Formula, Symmetry, Theory, Remark, Result, measured
rhombohedral BiNaPo₂, No. 166, r2SCAN+rVV10, -, heat of formation -0.47 eV atom⁻¹, -
monoclinic silica, No. 14, HSE, -, computed minimum direct energy gap 7.50 eV; computed Eg (with SOC) 7.50 eV, "SiO2 (P42/mnm): optical gap = 8.75 eV (single crystal, 290 K, optical absorption threshold); SiO2 (α-quartz, P3121): band gap = 8.9 eV"
orthorhombic CsGeF₅, No. 74, r²SCAN, -, average Bader volume of Cs 34.0 Å3; average Bader volume of Ge 5.6 Å3; average Bader volume of F 15.7 Å3, -
triclinic Ti₃La₄O₁₂, No. 2, r2SCAN+SOC, -, Eg (r2SCAN+SOC) 2.29 eV, "Ti3La4O12 (R-3): optical gap = 3.9 eV (at an unstated temperature, from a diffuse-reflectance Tauc plot, on a powder)"
KLiMn2Si4O12, C2/m, r2SCAN+U, -, CBM effective mass 21.00 m0, -
NbMoS4, Pm, r2SCAN+rVV10, -, stiffness coefficient c44 14.6 GPa; stiffness coefficient c55 14.1 GPa; stiffness coefficient c66 77.1 GPa; stiffness coefficient c15 -3.2 GPa; stiffness coefficient c25 2.7 GPa; stiffness coefficient c35 0.2 GPa, -
OsC6N4H8Cl4, P-1, r2SCAN+rVV10 shifted to the HSE06 gap, -, RI at 589 nm (vibration direction 22° from b) 1.95; index of refraction at 32° to the a-axis for a wavelength of 589 nm 2.09; index of refraction at 59° to the a-axis for a wavelength of 589 nm 2.26, -
hexagonal ZnVMg₁₄, No. 187, r²SCAN, -, magnetic moment per atom 0.00 μB per atom, -
monoclinic FeCu₂Br₆, No. 15, r2SCAN+U+rVV10, -, average volume per atom 27.8 Å^3/atom, -
hexagonal Nb₂GeB, No. 194, r²SCAN, -, ε1 at 633 nm 9.1; ε″(633 nm) 17, -
Rb2Sc2PaS6, C2/m, r2SCAN+rVV10, -, computed minimum direct energy gap 0.37 eV; computed Eg (with SOC) 0.19 eV, -
tetragonal Pd₆MnSc, No. 123, r²SCAN, "metallic, and in good metals electrons carry most of the heat", K/μ 2.96; longitudinal acoustic velocity 4.80 km s⁻¹; shear-wave speed cs 2.32 km s⁻¹; mean sound velocity vm 2.61 km s⁻¹; Debye temperature TD 313 K; minimum lattice thermal conductivity κ_min 0.85 W/m-K, -
orthorhombic mercury(II) bromide iodide, No. 36, r2SCAN+rVV10, -, modulus of rigidity 5.5 GPa; E 14.3 GPa; Poisson ratio 0.29; mass density 6.32 g/cm³; B 11.0 GPa; elastic anisotropy (universal index) 1.7, -
La2AgSnSe5, Cmc21, r2SCAN+rVV10, -, 4d orbital population per Ag atom (occupied states) 9.7; occupied Ag 4d band centre relative to EF -4.19 eV; 5d orbital population per La atom (occupied states) 1.8; 4f orbital population per La atom (occupied states) 0.2; occupied La 4f band centre relative to EF -2.03 eV; 5s orbital population per Sn atom (occupied states) 1.6, -
rhombohedral PdCoFe₆, No. 166, r²SCAN, -, magnetisation μ0M 2.28 T; spin polarisation P(EF) -18 %, -
orthorhombic Ga₂Ni₂Sr, No. 70, r²SCAN, -, average volume per atom 18.6 Å^3/atom, -